Computed values

In the lab, AgSbTe2 (Fm-3m) shows a formation enthalpy of -44.5 kJ/mol (298 K, EMF). We ran MACE-MPA-0 (machine-learned potential) on tetragonal silver antimony ditelluride (AgSbTe2) in #131 and found that its ΔEf is 0.0 eV/atom.
In experiments on ScP (Fm-3m), the volume is 18.74 Å³/atom (diffraction). When rock-salt ScP in Fm-3m is calculated with PBE, the average volume per atom is 19 Å³ per atom.
When hexagonal phosphorus(III) chloride (PCl3) in #173 is calculated with SevenNet-l3i5+D3(BJ) (machine-learned potential), the incompressibility is 6 GPa.
We ran r2SCAN0 on tetragonal ZrSi2N4 in #122 and found that its computed lowest direct band-gap energy E_dir is 5.469 eV.